Calculated properties

Measurements on Pt2Si (I4/mmm) find a work function of 5.17 eV (photoemission in ultrahigh vacuum). According to RPBE//rev-vdW-DF2, a Pt2Si(101) slab [I4/mmm] (outer planes as cut: Si/Pt/Pt/Si at depths of 0.0/0.8/2.5/3.3 Å, axes: 4.0 × 4.0 × 6.0 Å) (remark: not checked against measurements) has a vacuum work function of 4.64 eV.
At the harmonic transition-state theory on r²SCAN+rVV10//rev-vdW-DF2 level, the reaction CH3NCO* → CH3N* + CO* on Ru(10-11) (remark: the same calculation in rev-vdW-DF2 missed its lab check on barriers) shows a log10 k_fwd (s⁻¹) at 200 °C of 9.1, a log10 k_fwd (s⁻¹) at 300 °C of 9.9, a log10 k_fwd (s⁻¹) at 400 °C of 10.4, a log10 of the reverse reaction rate per site in s⁻¹ at unit coverages and 300 °C of -2.3 and a log10 of the reactive sticking coefficient at 300 °C of 0.0.